First-principles data

| Crystal | Space group | measured | Theory | Remark | Result |
|---|---|---|---|---|---|
| LiMoO3 | No. 44 | - | r²SCAN | - | formation enthalpy -2.18 eV/atom |
| PbGe2Se3 | No. 40 | - | r2SCAN+rVV10, at 0 K, by one route | - | spontaneous polarization 61.6 μC cm⁻² |
| Na2LiF3 | No. 164 | - | PBEsol | without LO-TO splitting | ω_max(Γ) 489 1/cm |
| SbSeI (antimony selenide iodide) | No. 62 | optical gap 1.7 eV (from a Tauc plot for direct transitions, at an unstated temperature, by diffuse reflectance, on a powder) | an optimally tuned hybrid with spin-orbit coupling | - | computed band gap 2.02 eV |
| O1-NiO2 | P-3m1 | - | HSE06 | - | computed direct gap Eg^dir 2.75 eV |
| Li2Zr2P3 | No. 166 | - | PBEsol | - | Allen–Dynes logarithmic average frequency 20.7 meV; intrinsic London penetration depth 66 nm; intrinsic coherence length ξ0 2421 nm; λep⟨(ħω)²⟩ 241 meV² |
| Zr3NbAsTe3 | P-6m2 | - | r²SCAN | - | crystal density 7.57 g/cc; energy above the lowest-energy combination of other phases 119 meV atom⁻¹; cohesive energy per atom 5.07 eV/atom; DOS at the Fermi level 0.15 per eV per atom |
| TaRuH3 | No. 221 | - | r²SCAN | - | computed band gap 0.00 eV |